Task: estimate the GW (G₀W₀@r²SCAN) result for ε-bismuth oxide (-1% [100] uniaxial strain).
Answer: calculated band-gap energy 3.24 eV
Experiment gives unstrained Bi2O3 (phase not stated) a band gap of 2.8 eV (300 K, direct).

Task: estimate the GGA-PBEsol result for InGa6N7 (R3m).
Answer: calculated band-gap energy 0.70 eV

Task: estimate the HSE result for ordered Ta₁.₅Nb₀.₅O₅ (Cm, monoclinic) (at 4 GPa).
Answer: calculated band-gap energy 3.36 eV

Task: estimate the HSE result for Si₂SO₃ (P1, triclinic) (P1 ordering, 42% unlike pairs).
Answer: calculated band-gap energy 5.80 eV

Task: estimate the HSE result for the U-Pt-Cu compound UPtCu₄ (F4̄3m, cubic).
Answer: calculated band-gap energy 0.45 eV

Q: What does HSEsol give for CsLaSeTe (R3m, rhombohedral) (at the lattice parameters of CsLaSTe)?
A: The calculated band-gap energy is 2.16 eV.

Task: estimate the TM result for ordered ScAs₀.₅Sb₀.₅ (P6₃/mmc, hexagonal).
Answer: calculated band-gap energy 0.00 eV

Q: What does PBEsol+DMFT give for ZrNbSnS₆ (zirconium niobium tin sulfide) (P3m1, trigonal)?
A: The calculated band-gap energy is 0.00 eV.

Q: What does TASK give for AgBi2PSe2 (I-4m2)?
A: The calculated band-gap energy is 0.32 eV.

Q: What does GGA-PBEsol give for MgMnF6 (P312)?
A: The calculated band-gap energy is 2.19 eV.

Q: What does r²SCANh give for CClN (I4mm) (at 1.5 GPa)?
A: The calculated band-gap energy is 6.34 eV.

Q: What does GGA-PBEsol give for BeTl2GeTe4 (I-42m) (I-42m order with 33% unlike pairs)?
A: The calculated band-gap energy is 0.00 eV.

Task: estimate the r²SCAN result for Zr6CuSn (Pm-3) (+2% uniaxial strain along [111], other dimensions held).
Answer: calculated band-gap energy 0.00 eV

Q: What does TPSSh give for Cu₆GeWSe₈ (F4̄3m, cubic)?
A: The calculated band-gap energy is 0.77 eV.
In the lab, Cu6GeWSe8 (hexagonal) shows a band gap of 1.59 eV (polycrystal).

Q: What does GGA-PBEsol give for Ag2HgSnSTe3 (Cm)?
A: The calculated band-gap energy is 0.00 eV.

Task: estimate the HSE result for ordered PbSe₀.₅Te₀.₅ (Pmn2₁, orthorhombic).
Answer: calculated band-gap energy 0.88 eV
Experimentally, PbSe0.5Te0.5 (alloy, Fm-3m) has a band gap of 0.3 eV (300 K, optical gap).

Q: What does EV93 give for iron(II) bromide (C2/m, monoclinic) (remark: not the ground state; doubtful: so small a gap may close between the k-points)?
A: The calculated band-gap energy is 0.02 eV.

Task: estimate the HSE result for the Ru-Ir-Ni compound Ru₃Ir₂Ni₂ (R3̄m, rhombohedral) (-1% (101̄0) biaxial strain).
Answer: calculated band-gap energy 0.00 eV

Task: estimate the HSE result for the La-Ni-Ga compound LaNi₂Ga (P6₃/mmc, hexagonal).
Answer: calculated band-gap energy 0.00 eV

Q: What does r²SCAN+rVV10 give for stibnite antimony trisulfide?
A: The calculated band-gap energy is 1.44 eV.
Measurements on it find a band gap of 1.7 eV (0 K).

Task: estimate the HSE06+D3 result for C₅H₄N₂O₃Se₂ (P1̄, triclinic).
Answer: calculated band-gap energy 3.15 eV

Q: What does HSEsol+SOC give for the La-Au-Sn compound La₃Au₂Sn₄ (C2/m, monoclinic)?
A: The calculated band-gap energy is 0.00 eV.

Task: estimate the HSE06+D3 result for InGeTe₃ (R3̄, rhombohedral) (-3% (0001) biaxial strain).
Answer: calculated band-gap energy 0.95 eV

Q: What does HSE give for Sc₆GeTe₄S (C2/m, monoclinic)?
A: The calculated band-gap energy is 0.00 eV.